Relaxed structures from a DFT study of Ba on Sb's site in Sb2S3 (Pnma)

They can include metastable forms and reference structures, such as a clean host or a free molecule. Learned potentials proposed many of the starting structures, and made any amorphous part.

A periodic cell (BaS36Sb23, charge -1), relaxed in DD-RSH-CAM:
60
Lattice="0 0 -11.2231 0 -11.4668 0 -11.522 0 0" pbc="T T T"
Sb -5.756 -6.942 -10.514
Sb -9.658 -6.848 -10.443
Sb -1.849 -6.846 -10.449
S -9.621 -1.424 -10.161
S -1.949 -1.427 -10.159
S -5.784 -1.451 -10.122
S -5.764 -9.178 -9.559
S -9.562 -9.146 -9.586
S -1.969 -9.148 -9.59
Sb -0.02 -2.541 -8.987
Sb -7.702 -2.536 -8.885
Sb -3.864 -2.54 -8.887
S -7.685 -6.242 -8.756
S -3.838 -6.24 -8.765
S -0.006 -6.196 -8.844
S -7.718 -0.555 -7.355
S -3.826 -0.557 -7.356
S -0.006 -0.605 -7.343
Ba 0 -8.83 -7.21
Sb -7.639 -8.145 -7.085
Sb -3.872 -8.14 -7.088
S -9.607 -3.465 -6.58
S -1.912 -3.463 -6.583
S -5.768 -3.415 -6.645
S -5.753 -7.068 -5.874
S -9.376 -7.127 -5.762
S -2.135 -7.126 -5.761
Sb -9.578 -1.222 -5.582
Sb -5.772 -1.19 -5.639
Sb -1.961 -1.221 -5.592
Sb -11.513 -4.579 -4.873
Sb -7.702 -4.579 -4.86
Sb -3.81 -4.58 -4.85
S -7.695 -10.061 -4.557
S -3.862 -10.06 -4.551
S -0.008 -10.112 -4.436
S -7.67 -2.29 -3.892
S -3.859 -2.289 -3.894
S -0.002 -2.332 -3.879
Sb -9.57 -8.916 -3.325
Sb -1.989 -8.922 -3.325
Sb -5.784 -8.991 -3.225
S -9.584 -5.153 -3.109
S -5.751 -5.184 -3.09
S -1.926 -5.152 -3.109
S -5.774 -11.007 -1.777
S -9.597 -10.926 -1.781
S -1.942 -10.929 -1.775
Sb -5.743 -3.204 -1.587
Sb -9.561 -3.136 -1.62
Sb -1.924 -3.133 -1.621
S -7.652 -8.077 -1.081
S -3.887 -8.074 -1.088
S -0.003 -7.995 -1.047
S -11.505 -4.179 -0.377
S -7.671 -4.247 -0.332
S -3.809 -4.24 -0.328
Sb -0.014 -10.255 -0.115
Sb -7.681 -10.289 -0.046
Sb -3.864 -10.283 -0.04
